Calculated properties

tetragonal Co4CdIn3 in P4/mmm
functional: PET-OMat-S (machine-learned potential)
remark: without LO-TO splitting
ω_max(Γ): 201 cm-1

tetragonal Fe6Cu3PdNi2 in P4/mmm
functional: PBEsol
remark: without LO-TO splitting
ω_max(Γ): 283 cm-1

MnAl6 in Cmcm, -0.8% uniaxial strain along [010]
functional: r2SCAN
longest Mn–X distance (X = first-shell neighbor): 2.608 Å
mean lateral strain ε_lat: 0.196 %

monoclinic ordered BeGeP1.5As0.5 in C2
functional: HSE06
formation energy from the elements: -0.3 eV per atom

orthorhombic Pt5PdCo6 in Immm, +2.4% biaxial strain in the (001) plane
functional: PET-OMat-S (machine-learned potential)
volume: 14 A^3/atom

orthorhombic As4N6O in Pnnm
functional: B1WC
computed band gap: 3.9 eV

tetragonal MnFe4Co2Pt in I4/mmm, on the lattice of MnFe4Co2Ni
functional: rVV10
net magnetic moment μ: 2.1 μB per atom

CaSrZn2Sn2 in P-3m1
functional: PET-OMat-S (machine-learned potential)
lowest zone-center optical phonon frequency (negative if imaginary): -39.83 cm-1

tetragonal RbKTiCl6 in I-4, on the lattice of RbKZrCl6
functional: HLE16
computed Eg (direct): 2.143 eV

orthorhombic KTaO3 in Cmmm
functional: HSE06
computed Eg (direct): 4.246 eV
G_Hill: 68.79 GPa
Hill-averaged Young's modulus: 179.0 GPa
relative energy E_rel (reference: Pm-3m structure): 31.44 meV/atom
Poisson's ratio (Voigt–Reuss–Hill average): 0.301
vL (polycrystal): 6.029 km/s
experiment: KTaO3 (Pm-3m): smallest direct gap 4.15 eV (295 K, spectroscopic ellipsometry), shear modulus 124 GPa, Young's modulus 316 GPa, Poisson's ratio 0.27

tetragonal ScNbO4 in I4_1/amd
functional: PBEsol
formation energy from the elements: -3.0 eV per atom

tetragonal LiIn2BiSe2 in I-4m2
functional: r2SCAN
DOS within ~0.2 eV of EF: 0.103 states/eV per atom
G_Hill: 15.23 GPa
Hill-averaged Young's modulus: 39.69 GPa
c11: 66.79 GPa
c12: 18.54 GPa
c13: 26.73 GPa

orthorhombic CdAlNO in Pmc2_1
functional: PBEsol
hole effective mass (harmonic mean over directions): 1.053 m₀

orthorhombic HfPdSi in Pnma, +1.5% biaxial strain in the (001) plane
functional: PBEsol
volume: 16 A^3/atom
experiment: unstrained HfPdSi (Pnma): volume 16.05 Å³/atom (diffraction)

PdFeCl4 in I-4, spins 90° spiral
functional: WC
largest atomic spin magnetic moment: 3.484 Bohr magnetons
energy difference E − E(ferromagnetic start): 26.19 meV per Fe atom

monoclinic SnGe4C in Cm, -0.5% uniaxial strain along [001]
functional: r2SCAN
volume: 20 A^3/atom